orthorhombic barium hafnium titanium oxide (BaHfTi₂O₇) (Imma, orthorhombic), under 16 GPa / r²SCAN+rVV10 / m_h* (harmonic average over directions) 0.748 mₑ
trigonal zirconium tungsten molybdenum nitride (Zr₂WMo₃N₆) (P3m1, trigonal), (112̄0)-plane biaxial strain: +1% / DFT-r2SCAN / average DOS within approximately ±0.4 eV of the Fermi level 0.372 states/eV per atom / total energy per atom referenced to zero strain 4.183 meV per atom / mean biaxial stress (tension positive) 6.515 GPa
rhombohedral graphite (carbon) (R3̄m, rhombohedral), initialized in the C2/m phase / rev-vdW-DF2 / crystallographic density D_x 2.297 g/cm^3 / mean nearest-neighbour distance 1.424 Å / unit-cell edge length a 2.466 Å / lattice parameter c 9.893 Å / shortest C–X distance (X any atom) 1.424 Å; vs lab value: a = 2.461, c = 10.064 Å (graphite β, rhombohedral, 298 K); C (hexagonal diamond, P63/mmc): density = 3.51 g/cm³ (theoretical density)
hexagonal iridium boride (Ir₅B₄) (P6₃/mmc, hexagonal) / DFT-PBE / average DOS within approximately ±0.4 eV of the Fermi level 0.394 states/eV per atom
rhombohedral Al₅P₃As₂ (R3m, rhombohedral) / DFT (LDA) (remark: doubtful: it includes the strain energy of another functional's geometry) / ΔH_f -0.53 eV/atom
delta3-molybdenum mononitride / DFT-r2SCAN / volume per atom 10.1 A^3/atom; vs lab value: volume = 10.01 Å³/atom (diffraction)
cubic intermetallic Nb₆CoCu (Pm3̄, cubic), +1.6% [001] uniaxial strain, lateral dimensions fixed / DFT-r2SCAN / average DOS within approximately ±0.2 eV of the Fermi level 0.865 states/eV per atom / total energy per atom referenced to zero strain 4.392 meV per atom / uniaxial normal stress (compression negative) 5.557 GPa
NiCo2Al6 (P4/mmm), at 4 GPa / DFT (LDA) / average DOS within approximately ±0.2 eV of the Fermi level 0.465 states/eV per atom
rhombohedral intermetallic PtNi₃Al₄ (R3, rhombohedral), uniaxially strained by +1% along [0001] / r²SCAN+rVV10 / average DOS within approximately ±0.2 eV of the Fermi level 0.241 states/eV per atom
MgTiO3 (R-3c), at 3 GPa / DFT-PBEsol / unit-cell edge length a 5.155 Å / lattice parameter c 13.08 Å / crystallographic density D_x 3.978 g/cm^3 / mean nearest-neighbour distance 1.948 Å / minimum distance from Mg to its nearest neighbors 1.971 Å / maximum distance from Mg to its first-shell neighbors 1.971 Å; vs lab value: MgTiO3 (R-3) at ambient pressure: density = 3.91 g/cm³ (single crystal, synthetic crystals, specific gravity)
rhombohedral hafnium zirconium titanium telluride (HfZrTiTe₆) (R3, rhombohedral) / DFT-PBE / average DOS within approximately ±0.2 eV of the Fermi level 0.392 states/eV per atom
hexagonal boron nitride (P6̄m2, hexagonal) / rev-vdW-DF2 / elastic constant C33 36.49 GPa / elastic constant C44 6.21 GPa